Formula, Symmetry, System, measured, Theory, Electron affinity [eV]
SbAsO₄, -, free-standing 2D crystal, -, r2SCAN meta-GGA, 2.72
YAlO3, R-3c, "(11-20) surface, 10.5 Å film", -, GGA-PBEsol, 2.45
CdHgSSe, P3m1, "(11-20)-oriented surface, 6.4 Å thick layer", -, DFT-LDA, 4.37
rock-salt LiCl, -, "(1 1 0)-oriented surface, 14.3 Å thick layer", -, r2SCAN meta-GGA, 1.10
1T-SnSe₂, P-3m1, "free-standing 2D crystal, 3-layer stack", SnSe2 (P-3m1): electron affinity 5.18 eV (n-type), optB88-vdW, 5.62
Bi₂OS₂, -, free-standing 2D crystal, -, r2SCAN meta-GGA, 3.98
PbCl2-type ThS₂, Pnma, "(0 0 1)-oriented surface, 4.3 Å thick layer", -, GGA-PBEsol, 3.82
Hf2S2SeTe, Pm, "sheet, 1 layer", -, r2SCAN meta-GGA, 4.82
ilmenite-type ZnGeO₃, -, "(11-20)-oriented surface, 5.0 Å thick layer", -, r2SCAN+D3(BJ), 4.66
InSe, Pnnm, "(0 0 1)-oriented surface, 8.3 Å thick layer", "InSe (layered, R3m): electron affinity 4.45 eV (few layers)", HSE06@PBE, 3.94
Ga₂AlAs₃, Imm2, "(0 1 0)-oriented surface, 18.1 Å thick layer", -, DFT-LDA, 4.46
Sc₃AlN₄, C2/m, "(0 1 0)-oriented surface, 4.6 Å thick layer", -, GGA-PBEsol, 3.29